Calculated properties

| Compound | Space group | Method | V/N [Å3/atom] | measured |
|---|---|---|---|---|
| rutile GeO2 | P42/mnm | PET-OMAD-S (machine-learned potential) | 9 | volume 9.20 Å³/atom (diffraction) |